Simulation summary

At the GFN1-xTB (tight binding) level, ordered CuBr0.25Cl0.75 [P-43m] shows a mean electron effective mass of 0.39 m_e.
According to DFT-PBEsol, cesium hexachlorogermanate [Fm-3m] has a mean electron effective mass of 0.62 m_e.
According to optB88-vdW, rock salt calcium selenide has a mean electron effective mass of 0.40 m_e.
At the DFT-PBEsol level, wurtzite zinc sulfide (-1% uniaxial strain along [0001]) shows a mean electron effective mass of 0.17 m_e. Experimentally, unstrained ZnS (P63mc) has an electron mass of 0.28 m_e (experimental value quoted from Madelung's 1992 compilation).
According to DFT (LDA), ordered K0.75Na1.25S [P-43m] has a mean electron effective mass of 0.30 m_e.
At the MS2 level, ScLiS2 [R-3m] (at 4 GPa) shows a mean electron effective mass of 0.49 m_e.
At the DFT-PBE level, rock-salt SrTe [Fm-3m] (at 0.5 GPa) shows a mean electron effective mass of 0.36 m_e.
At the DFT-PBE level, ZnBeSe2 [R3m] (+1.5% biaxial strain in the (0001) plane, other dimensions held) shows a mean electron effective mass of 0.16 m_e.
At the revPBE level, ordered Mg0.5Zn0.5S0.5Se0.5 [P3m1] (at 1.5 GPa) shows a mean electron effective mass of 0.19 m_e.
According to GLLB-SC, GaAlN2 [R3m] (at 3 GPa) has a mean electron effective mass of 0.25 m_e.
According to DFT-PBEsol, Li2CuSb [F-43m] (-1% uniaxial strain along [111]) has a mean electron effective mass of 0.48 m_e.
At the DFT-r2SCAN level, Cd2MgSe3 [I-4m2] shows a mean electron effective mass of 0.14 m_e.
According to DFT-PBEsol, TlNaO2 [R-3m] (at 1.5 GPa) has a mean electron effective mass of 0.23 m_e.
At the DFT-PBEsol level, Al2ScN3 [I-4m2] shows a mean electron effective mass of 0.45 m_e.
According to AM05, cubic lithium sulfide (+2.4% biaxial strain in the (111) plane) has a mean electron effective mass of 0.41 m_e.
At the DFT-PBEsol level, ZrSiC2 [R3m] shows a mean electron effective mass of 0.47 m_e.
At the DFT (LDA) level, vacancy-ordered double perovskite cesium hexachlorostannate (at 4.5 GPa) shows a mean electron effective mass of 0.34 m_e.
According to MS2, cuprous oxide [Pn-3m] (-0.5% biaxial strain in the (001) plane) has a mean electron effective mass of 0.98 m_e. As measured, unstrained Cu2O (cuprite, Pn-3m) has an electron mass of 0.99 m_e (polaron mass, before polaron correction).
According to DFT-r2SCAN, hexagonal lanthanum oxysulfide (+2.4% biaxial strain in the (0001) plane) has a mean electron effective mass of 0.99 m_e.
According to LAK, ordered Sc0.5Al0.5N [P3m1] (-1.5% biaxial strain in the (0001) plane) (remark: doubtful) has a mean electron effective mass of 0.86 m_e.
According to DFT (LDA), GaIn2Cu3O6 [C2/m] has a mean electron effective mass of 0.48 m_e.
At the DFT-PBEsol level, Zn2CaP2 [P-3m1] shows a mean electron effective mass of 0.32 m_e.
According to WC, B1 lithium chloride has a mean electron effective mass of 0.43 m_e.
At the LDA (VWN) level, berndtite (tin disulfide) [P-3m1] (-3% biaxial strain in the (0001) plane) shows a mean electron effective mass of 0.36 m_e.